First-principles data

## KSnSb in P3m1
PBEsol on HSE06 bands+SOC results
direction-averaged μe at 300 K: 1603 cm²/Vs
mobility of electrons within the basal plane at T = 300 K: 1857 cm²/Vs
μn (∥ c, T = 300 K): 1096 cm²/Vs
hole mobility μh at 300 K (averaged over directions): 296.2 cm²/Vs
basal-plane hole mobility at 300 K: 186.0 cm²/Vs
c-axis μp at 300 K: 516.4 cm²/Vs

## GaAl3N4 in P-4m2, -3.6% biaxial strain in the (001) plane
PBEsol on HSE06 bands+SOC results
direction-averaged μe at 300 K: 537.1 cm²/Vs
300 K electron mobility averaged within the strain plane: 499.9 cm²/Vs
electron drift mobility at 300 K, perpendicular to the strain plane: 611.5 cm²/Vs
hole mobility μh at 300 K (averaged over directions): 32.58 cm²/Vs
μp (∥ strained plane, avg., 300 K): 41.36 cm²/Vs
μh (300 K, perpendicular to the strained plane): 15.02 cm²/Vs
measured: Al0.75Ga0.25N (alloy, P63mc): electron mobility 21.1 cm²/(V s) (film, 9.5e+18 carriers per cm³, n-type, Si-doped)

## aluminum nitride (AlN) in Fm3̄m, pressure: 15 GPa
PBEsol on HSE06 bands+SOC results
direction-averaged μe at 300 K: 529.5 cm²/Vs
hole mobility μh at 300 K (averaged over directions): 89.90 cm²/Vs
measured: AlN (P63mc) at ambient pressure: electron mobility 426 cm²/(V s); AlN (wurtzite, P63mc) at ambient pressure: hole mobility 14 cm²/(V s) (300 K, intrinsic)

## InAlPSb in Pmm2, pressure: 1.5 GPa
PBEsol on HSE06 bands+SOC results
direction-averaged μe at 300 K: 1183 cm²/Vs
hole mobility μh at 300 K (averaged over directions): 513.7 cm²/Vs

## chalcopyrite zinc tin phosphide, pressure: 2 GPa
PBEsol on HSE06 bands+SOC results
direction-averaged μe at 300 K: 1885 cm²/Vs
mobility of electrons within the basal plane at T = 300 K: 1945 cm²/Vs
μn (∥ c, T = 300 K): 1766 cm²/Vs
hole mobility μh at 300 K (averaged over directions): 273.9 cm²/Vs
basal-plane hole mobility at 300 K: 280.1 cm²/Vs
c-axis μp at 300 K: 261.4 cm²/Vs
measured: ZnSnP2 (chalcopyrite, I-42d) at ambient pressure: hole mobility 55 cm²/(V s)

## Sc₂InAlN₄ in R3̄m, -1% axial strain in the [0001] direction
PBEsol on HSE06 bands+SOC results
direction-averaged μe at 300 K: 236.1 cm²/Vs
electron mobility along the stress direction at 300 K: 224.9 cm²/Vs
mean electron mobility transverse to the applied stress at 300 K: 241.7 cm²/Vs
hole mobility μh at 300 K (averaged over directions): 134.1 cm²/Vs
μh along the stress axis at 300 K: 259.3 cm²/Vs
mean transverse hole mobility μh (⊥ loading axis, T = 300 K): 71.54 cm²/Vs

## InAl2P3 in I-4m2, +2% biaxial strain in the (001) plane
PBEsol on HSE06 bands+SOC results
direction-averaged μe at 300 K: 354.0 cm²/Vs
300 K electron mobility averaged within the strain plane: 458.6 cm²/Vs
electron drift mobility at 300 K, perpendicular to the strain plane: 144.9 cm²/Vs
hole mobility μh at 300 K (averaged over directions): 91.58 cm²/Vs
μp (∥ strained plane, avg., 300 K): 91.28 cm²/Vs
μh (300 K, perpendicular to the strained plane): 92.17 cm²/Vs

## RbAlSi in P6̄m2
PBEsol on HSE06 bands+SOC results
direction-averaged μe at 300 K: 271.7 cm²/Vs
mobility of electrons within the basal plane at T = 300 K: 347.4 cm²/Vs
μn (∥ c, T = 300 K): 120.5 cm²/Vs
hole mobility μh at 300 K (averaged over directions): 55.04 cm²/Vs
basal-plane hole mobility at 300 K: 81.43 cm²/Vs
c-axis μp at 300 K: 2.250 cm²/Vs

## GaAlN2 in Pmc21
PBEsol on HSE06 bands+SOC results
direction-averaged μe at 300 K: 959.8 cm²/Vs
300 K electron mobility averaged within the strain plane: 1035 cm²/Vs
electron drift mobility at 300 K, perpendicular to the strain plane: 809.9 cm²/Vs
hole mobility μh at 300 K (averaged over directions): 40.02 cm²/Vs
μp (∥ strained plane, avg., 300 K): 32.75 cm²/Vs
μh (300 K, perpendicular to the strained plane): 54.57 cm²/Vs
measured: Al0.5Ga0.5N (alloy, P63mc): electron mobility 33.6 cm²/(V s) (film, doped, 1.4e+18 carriers per cm³, 295 K, Hall mobility, van der Pauw Hall effect); Al0.5Ga0.5N (alloy, wurtzite, P63mc): hole mobility 2.7 cm²/(V s) (film, 2.2e+17 carriers per cm³, p-type, Mg-doped, on AlN/sapphire template)

## TaIrSi in F4̄3m, -4.5% axial strain in the [111] direction
PBEsol on HSE06 bands+SOC results
direction-averaged μe at 300 K: 651.0 cm²/Vs
electron mobility along the stress direction at 300 K: 634.5 cm²/Vs
mean electron mobility transverse to the applied stress at 300 K: 659.3 cm²/Vs
hole mobility μh at 300 K (averaged over directions): 126.6 cm²/Vs
μh along the stress axis at 300 K: 127.8 cm²/Vs
mean transverse hole mobility μh (⊥ loading axis, T = 300 K): 126.0 cm²/Vs

## GaAlSb₂ in R3m, pressure: 4 GPa
PBEsol on HSE06 bands+SOC results
direction-averaged μe at 300 K: 2028 cm²/Vs
mobility of electrons within the basal plane at T = 300 K: 2249 cm²/Vs
μn (∥ c, T = 300 K): 1586 cm²/Vs
measured: Al0.5Ga0.5Sb (alloy, F-43m): electron mobility 119 cm²/(V s) (film, 4.1e+17 carriers per cm³, 300 K, Hall mobility, n-type, Te-doped, in the dark)

## Zn₂SSe in P3m1
PBEsol on HSE06 bands+SOC results
direction-averaged μe at 300 K: 470.9 cm²/Vs
mobility of electrons within the basal plane at T = 300 K: 460.6 cm²/Vs
μn (∥ c, T = 300 K): 491.4 cm²/Vs
hole mobility μh at 300 K (averaged over directions): 69.68 cm²/Vs
basal-plane hole mobility at 300 K: 91.78 cm²/Vs
c-axis μp at 300 K: 25.48 cm²/Vs

## AuGeP in R3m
PBEsol on HSE06 bands+SOC results
remark: doubtful
direction-averaged μe at 300 K: 2125 cm²/Vs
mobility of electrons within the basal plane at T = 300 K: 1784 cm²/Vs
μn (∥ c, T = 300 K): 2808 cm²/Vs
hole mobility μh at 300 K (averaged over directions): 750.4 cm²/Vs
basal-plane hole mobility at 300 K: 912.2 cm²/Vs
c-axis μp at 300 K: 426.7 cm²/Vs

## MgZn₂Se₃ in P3m1
PBEsol on HSE06 bands+SOC results
direction-averaged μe at 300 K: 548.2 cm²/Vs
mobility of electrons within the basal plane at T = 300 K: 560.4 cm²/Vs
μn (∥ c, T = 300 K): 523.9 cm²/Vs
hole mobility μh at 300 K (averaged over directions): 39.89 cm²/Vs
basal-plane hole mobility at 300 K: 50.34 cm²/Vs
c-axis μp at 300 K: 18.99 cm²/Vs

## Ga₂TeSe in R3m, (0001)-plane biaxial strain: +3%
PBEsol on HSE06 bands+SOC results
direction-averaged μe at 300 K: 988.8 cm²/Vs
300 K electron mobility averaged within the strain plane: 803.4 cm²/Vs
electron drift mobility at 300 K, perpendicular to the strain plane: 1360 cm²/Vs
hole mobility μh at 300 K (averaged over directions): 210.8 cm²/Vs
μp (∥ strained plane, avg., 300 K): 100.2 cm²/Vs
μh (300 K, perpendicular to the strained plane): 431.9 cm²/Vs

## GaAl₂P₂Sb in I4̄m2, -2.4% axial strain in the [001] direction
PBEsol on HSE06 bands+SOC results
direction-averaged μe at 300 K: 322.1 cm²/Vs
electron mobility along the stress direction at 300 K: 52.93 cm²/Vs
mean electron mobility transverse to the applied stress at 300 K: 456.6 cm²/Vs
hole mobility μh at 300 K (averaged over directions): 532.7 cm²/Vs
μh along the stress axis at 300 K: 312.9 cm²/Vs
mean transverse hole mobility μh (⊥ loading axis, T = 300 K): 642.6 cm²/Vs

## Rb₂Mg₂PAs in P4mm
PBEsol on HSE06 bands+SOC results
direction-averaged μe at 300 K: 303.3 cm²/Vs
mobility of electrons within the basal plane at T = 300 K: 324.4 cm²/Vs
μn (∥ c, T = 300 K): 261.1 cm²/Vs

## MgZnS₂ in P4̄m2
PBEsol on HSE06 bands+SOC results
remark: doubtful
direction-averaged μe at 300 K: 305.5 cm²/Vs
mobility of electrons within the basal plane at T = 300 K: 308.0 cm²/Vs
μn (∥ c, T = 300 K): 300.6 cm²/Vs
300 K electron mobility averaged within the strain plane: 308.0 cm²/Vs
electron drift mobility at 300 K, perpendicular to the strain plane: 300.6 cm²/Vs
hole mobility μh at 300 K (averaged over directions): 19.34 cm²/Vs

## rutile GeO2 in P42/mnm
PBEsol on HSE06 bands+SOC results
direction-averaged μe at 300 K: 432.1 cm²/Vs
mobility of electrons within the basal plane at T = 300 K: 379.8 cm²/Vs
μn (∥ c, T = 300 K): 536.7 cm²/Vs
300 K electron mobility averaged within the strain plane: 458.2 cm²/Vs
electron drift mobility at 300 K, perpendicular to the strain plane: 379.8 cm²/Vs

## InPS₄ in I4̄, +1% axial strain in the [001] direction
PBEsol on HSE06 bands+SOC results
direction-averaged μe at 300 K: 58.45 cm²/Vs
electron mobility along the stress direction at 300 K: 48.50 cm²/Vs
mean electron mobility transverse to the applied stress at 300 K: 63.43 cm²/Vs
hole mobility μh at 300 K (averaged over directions): 19.45 cm²/Vs
μh along the stress axis at 300 K: 22.48 cm²/Vs
mean transverse hole mobility μh (⊥ loading axis, T = 300 K): 17.93 cm²/Vs

## half-Heusler ZrPdSn, (111)-plane biaxial strain: +2%
PBEsol on HSE06 bands+SOC results
direction-averaged μe at 300 K: 205.8 cm²/Vs
300 K electron mobility averaged within the strain plane: 212.9 cm²/Vs
electron drift mobility at 300 K, perpendicular to the strain plane: 191.4 cm²/Vs
hole mobility μh at 300 K (averaged over directions): 204.7 cm²/Vs
μp (∥ strained plane, avg., 300 K): 119.8 cm²/Vs
μh (300 K, perpendicular to the strained plane): 374.6 cm²/Vs

## KRhO₂ in R3m
PBEsol on HSE06 bands+SOC results
direction-averaged μe at 300 K: 19.86 cm²/Vs
mobility of electrons within the basal plane at T = 300 K: 22.78 cm²/Vs
μn (∥ c, T = 300 K): 14.02 cm²/Vs

## antiperovskite Sr₃NSb, (001)-plane biaxial strain: -3%
PBEsol on HSE06 bands+SOC results
direction-averaged μe at 300 K: 158.2 cm²/Vs
300 K electron mobility averaged within the strain plane: 103.3 cm²/Vs
electron drift mobility at 300 K, perpendicular to the strain plane: 267.9 cm²/Vs
hole mobility μh at 300 K (averaged over directions): 154.6 cm²/Vs
μp (∥ strained plane, avg., 300 K): 179.2 cm²/Vs
μh (300 K, perpendicular to the strained plane): 105.3 cm²/Vs

## GaAl2P3 in I-4m2, +2.4% uniaxial strain along [001]
PBEsol on HSE06 bands+SOC results
direction-averaged μe at 300 K: 471.9 cm²/Vs
electron mobility along the stress direction at 300 K: 602.1 cm²/Vs
mean electron mobility transverse to the applied stress at 300 K: 406.8 cm²/Vs
hole mobility μh at 300 K (averaged over directions): 207.6 cm²/Vs
μh along the stress axis at 300 K: 187.1 cm²/Vs
mean transverse hole mobility μh (⊥ loading axis, T = 300 K): 217.8 cm²/Vs